{"compound": "Ga2OSTe", "space_group": "Imm2", "system": "I at the Te position (site 2 of 2), 1 in 6", "method": "DFT-PBEsol", "calculated maximum gap around the Fermi energy [eV]": 1.337, "calculated energy gap between occupied and unoccupied states [eV]": 0.000}
{"compound": "AuSn2", "space_group": "Pbca", "system": "(100) surface, 3.5 Å film", "method": "DFT (LDA)", "work function φ [eV]": 4.54}
{"compound": "GaSBr", "space_group": "Pmmn", "system": "sheet, 1 layer", "method": "rev-vdW-DF2", "average distance from each atom to its closest neighbor [angstrom]": 2.464, "thickness t measured between outermost atomic centres [angstrom]": 5.610, "a-axis lattice constant [angstrom]": 3.548, "unit-cell parameter b [angstrom]": 5.031}
{"compound": "wurtzite AlP", "system": "(10-10) slab, 13.4 Å film", "method": "DFT-HSE06", "calculated bandgap [eV]": 2.50, "expt.": "bulk AlP (zincblende, F-43m): band gap 2.42 eV (300 K, indirect)"}
{"compound": "InGaN2", "space_group": "P3m1", "system": "neutral In vacancy (site 1 of 3), 36-atom cell, from the pure elements", "method": "DFT-r2SCAN", "remark": "doubtful: it includes the strain energy of another functional's geometry", "E_form [eV]": 6.08}
{"compound": "C49-TiSi2", "system": "(001) slab, 5.3 Å film", "method": "PET-MAD-S 1.6 (machine-learned potential)", "E_surf [J m-2]": 1.94}
{"compound": "AsP", "space_group": "C2", "system": "ultrathin sheet, 2 layers", "method": "PBE+D3", "CBM depth below vacuum [eV]": 4.02}
{"compound": "Ba2As2Se5", "space_group": "P21", "method": "DFT-PBE", "a-axis lattice constant [angstrom]": 9.513, "unit-cell parameter b [angstrom]": 12.59, "cell length c [angstrom]": 10.25, "expt.": "a = 9.476, b = 12.36, c = 10.042 Å (monoclinic Ba2As2Se5 type, single crystal, 293 K, single-crystal XRD, on the paper's own axes)"}
{"compound": "PbCdTe2", "space_group": "R-3m", "system": "neutral Pb vacancy, 28-atom cell", "method": "AM05", "remark": "doubtful", "density of states N(E) averaged over approximately EF ± 0.4 eV [states/eV per atom]": 0.310}
{"compound": "TaMoS2Se2", "space_group": "P-6m2", "system": "Nb at the Ta position, 1 in 4", "method": "PBE+D3(BJ)", "substitution energy E_sub [eV]": -0.02}
{"compound": "BaNi2As2", "space_group": "C2/m", "system": "(001) slab, 3.9 Å film", "method": "DFT-PBE", "density of states N(E) averaged over approximately EF ± 0.2 eV [states/eV per atom]": 0.519}
{"compound": "KNi2Se2", "space_group": "I4/mmm", "system": "(100) slab, 3.9 Å film", "method": "DFT-PBEsol", "E_surf [J m-2]": 0.40}